{"formula": "trigonal W₂GaNaO₈", "sg": "P3̄m1", "xc": "DFT (PBEsol)", "electron effective mass [electron masses]": 2.05}
{"formula": "monoclinic CoPbNaH₆", "sg": "Cm", "xc": "optB86b-vdW", "remark": "doubtful", "electron effective mass [electron masses]": 0.80}
{"formula": "hexagonal CrS", "sg": "P6₃/mmc", "measured": "CrS (monoclinic, C2/c): ordered moment = 3.4 μB (for Cr, neutron diffraction)", "xc": "DFT (PBEsol)", "remark": "not the ground state", "density of states within about 0.2 eV of the Fermi level [states/eV per atom]": 0.731, "mean Fermi velocity [10⁵ m/s]": 3.170, "spin polarisation near the Fermi level [%]": -0.66, "largest spin moment on one atom [μB]": 2.290}
{"formula": "tetragonal ScLaO", "sg": "P4/nmm", "xc": "MACE-MPA-0 (machine-learned potential)", "elastic constant C44 [GPa]": 5.17, "Poisson's ratio (Hill average)": 0.340, "longitudinal speed of sound in a polycrystal [km/s]": 3.649, "transverse speed of sound in a polycrystal [km/s]": 1.798, "elastic Debye temperature [K]": 203.7}
{"formula": "In2Cu2BiSb", "sg": "P-4m2", "case": "at 1 GPa", "xc": "HSE06 hybrid DFT", "computed band gap [eV]": 0.00}
{"formula": "orthorhombic Sn₂AuNiPd₄", "sg": "Pmmm", "xc": "HISS", "volume [Å³ per atom]": 15.7}
{"formula": "rhombohedral CrO₂", "sg": "R3m", "case": "using the MoO₂ cell parameters", "measured": "CrO2 (P42/mnm): bulk modulus = 235 GPa (powder, high-pressure X-ray diffraction)", "xc": "vdW-DF-cx", "remark": "doubtful: the result may have an error that comes from the set-up or the analysis", "bulk modulus [GPa]": 30}
{"formula": "monoclinic PbGe₃Si₁₄C₂", "sg": "Pm", "xc": "HSE12s", "computed band gap [eV]": 0.23}
{"formula": "tetragonal Al₂Ba₂O₅", "sg": "P4/mmm", "xc": "MS2", "remark": "doubtful: it includes the strain energy of another functional's geometry", "formation energy [eV per atom]": -2.80}
{"formula": "PtAuAg10", "sg": "Cm", "case": "+1.6% uniaxial strain along [010], other dimensions held", "xc": "EAM (force field)", "energy relative to the unstrained cell [meV/atom]": 2.439, "uniaxial stress, positive in tension [GPa]": 2.848}
{"formula": "orthorhombic Cd₃BeSe₂Te₂", "sg": "Pmm2", "case": "using the BeHg₃Se₂Te₂ cell parameters", "xc": "revM11", "computed smallest direct gap [eV]": 5.736, "median energy of the optical transitions [eV]": 10.06}
{"formula": "rhombohedral ZnCaAsH", "sg": "R3̄m", "xc": "r2SCAN meta-GGA", "lattice constant a [Å]": 4.121, "lattice constant c [Å]": 29.12, "density [g/cm³]": 4.221, "mean distance to the nearest neighbour [Å]": 2.160}